First-principles data

| Compound | Symmetry | System | Functional | Remark | Result | lab value |
|---|---|---|---|---|---|---|
| rock salt GeS | - | 2 GPa | r²SCAN+SOC | - | cell volume per atom 19.1 Å3/atom | GeS (Pnma) at ambient pressure: volume 20.54 Å³/atom (diffraction) |
| rock-salt ZrC | Fm-3m | - | SevenNet-l3i5 (machine-learned potential) | - | bulk modulus 224 GPa | bulk modulus 206 GPa (298 K) |
| TaVN2 | P-6m2 | - | PET-OMat-S (machine-learned potential) | - | elastic constant C44 190.2 GPa; Poisson's ratio ν_H in the Hill approximation 0.217; isotropic aggregate V_P 7.518 km s⁻¹; v_t (polycrystal) 4.519 km s⁻¹; Debye temperature from elastic constants 694.5 K | - |
| AlCu2InO4 | P-3m1 | - | PBE+D3(BJ) | - | cell volume per atom 12.0 Å3/atom | - |
| TiNbO4 | I-4m2 | - | PW91 | - | average DOS within approximately ±0.2 eV of the Fermi level 0.572 states/eV per atom; spin polarization near the Fermi level 74.71 %; maximum spin magnetic moment on a single atom 0.465 Bohr magnetons | - |
| Sn2GeSiO8 | I-4 | - | AM05 | - | cell volume per atom 10.1 Å3/atom | - |
| KLiSb2F12 | R-3m | - | HSE06@PBE | - | computed band gap 7.49 eV | - |
| TiSnS4 | Cm | (100) in-plane biaxial strain of -1% | PBE+D3(BJ) | - | cell volume per atom 20.4 Å3/atom | - |
| Sr2TiFeO6 | Fm-3m | in the Sr2RuFeO6 lattice | GGA-PBEsol | - | average DOS within approximately ±0.2 eV of the Fermi level 0.340 states/eV per atom; spin polarization near the Fermi level -95.68 %; maximum spin magnetic moment on a single atom 1.558 Bohr magnetons | - |
| MgH2MoO5 | P-1 | +2% [001] uniaxial strain | MACE-MPA-0+D3(BJ) (machine-learned potential) | - | cell volume per atom 12.3 Å3/atom | unstrained MgH2MoO5 (P-1): volume 11.79 Å³/atom (diffraction) |
| In8P3As5 | Pm | Pm site ordering, fraction of unlike pairs = 46% | LAK | - | harmonic average of the effective mass of holes over crystal directions 0.153 mₑ | - |
| GeSiCSn | Cm | - | GGA-PBEsol | - | cell volume per atom 17.7 Å3/atom | - |
| SnPb2Ge3 | I-4m2 | (001) plane strained biaxially by +1.5%, remaining dimensions unchanged | r²SCAN+D3(BJ) | - | average DOS within approximately ±0.2 eV of the Fermi level 0.137 states/eV per atom | - |
| GeSiO4 | Cmmm | +3% uniaxial strain along [010], other dimensions held | revPBE | doubtful: it includes the strain energy of another functional's geometry | E(ε) − E(0) -4.652 meV per atom | - |
| Ba3SrNb2O9 | P-3m1 | [1-100], [11-20] shear strain component = +2.25% | HSE06@PBE | - | computed band gap 4.84 eV | - |
| Y2Pt8GaAl | Cmmm | in the Y2Ni8GaAl lattice | r²SCAN | - | average DOS within approximately ±0.4 eV of the Fermi level 0.296 states/eV per atom | - |
| SnSi3CGe3 | Cm | (001) in-plane biaxial strain of +1.5% | B3PW91 | - | computed band gap 1.03 eV | - |
| ZrSi5N8 | Pm | - | GGA-PBE | - | computed band gap 2.60 eV | - |
| orthorhombic perovskite BaTiO3 | - | (100) plane strained biaxially by +2%, remaining dimensions unchanged | rigid-ion Morse (force field) | doubtful | E(ε) − E(0) 10.67 meV per atom; half-trace of the in-plane stress tensor (compression negative) 6.321 GPa | - |
| Pb3HfTi2O9 | Cmmm | 2 GPa | r²SCAN | doubtful | harmonic average of the effective mass of holes over crystal directions 0.484 mₑ | - |
| CdInAlO4 | R3m | - | WC | doubtful | harmonic average of the effective mass of holes over crystal directions 2.676 mₑ | - |
| Cr5Mn5Ni2O16 | Cm | - | PBE+U | - | lattice parameter a 10.51 Å; length of lattice vector b 6.046 Å; cell length c 10.47 Å; cell angle beta (conventional cell) 109.2 ° | - |
| NbW | I4_1/amd | (110) in-plane biaxial strain of -3% | TPSS | - | density of states at the Fermi level 0.625 states/eV per atom | - |
| Mn3VAs3 | C2/m | - | GGA-PBE | - | lattice parameter a 13.54 Å; length of lattice vector b 3.444 Å; cell length c 9.216 Å; cell angle beta (conventional cell) 102.9 ° | - |
| GeSi3C4 | P3m1 | +1.5% [0001] uniaxial strain | GLLB-SC | - | effective mass of electrons 0.37 mₑ | - |
| Sn2STe | P4/mmm | in the Ge2STe lattice | GGA-PBE | - | average DOS within approximately ±0.2 eV of the Fermi level 0.173 states/eV per atom; mean Fermi velocity ⟨v_F⟩ 5.403 10⁵ m/s | - |
| HfZr2TiO8 | C222 | +1.6% uniaxial strain along [001] | GGA-PBE | - | computed band gap 2.97 eV | - |
| Cr2SnO5 | Cmc2_1 | - | PBE+U | - | formation energy -2.01 eV per atom | - |
| NbO2 | - | sheet, uniaxially strained by +1.6% along a shortest lattice vector | PET-OMAD-S (machine-learned potential) | - | E(ε) − E(0) 2.304 meV per atom; in-plane uniaxial stress (+ tensile, − compressive) 1.896 N/m | - |
| MgCo6Ge3Si3 | P-6m2 | 1.5 GPa | GGA-PBE | - | lattice parameter a 4.985 Å; cell length c 7.534 Å; crystallographic density D_x 6.966 g/cm^3; mean nearest-neighbor separation 2.379 Å; minimum first-shell distance around Mg 2.543 Å; maximum distance from Mg to its first-shell neighbors 2.543 Å | - |
| Cs2O6IBr | Cm | - | PBE0@PBE | - | computed smallest direct gap 5.184 eV | - |
| InGaSSe | P-6m2 | - | PBE+D3 | - | harmonic average of the effective mass of holes over crystal directions 0.256 mₑ | - |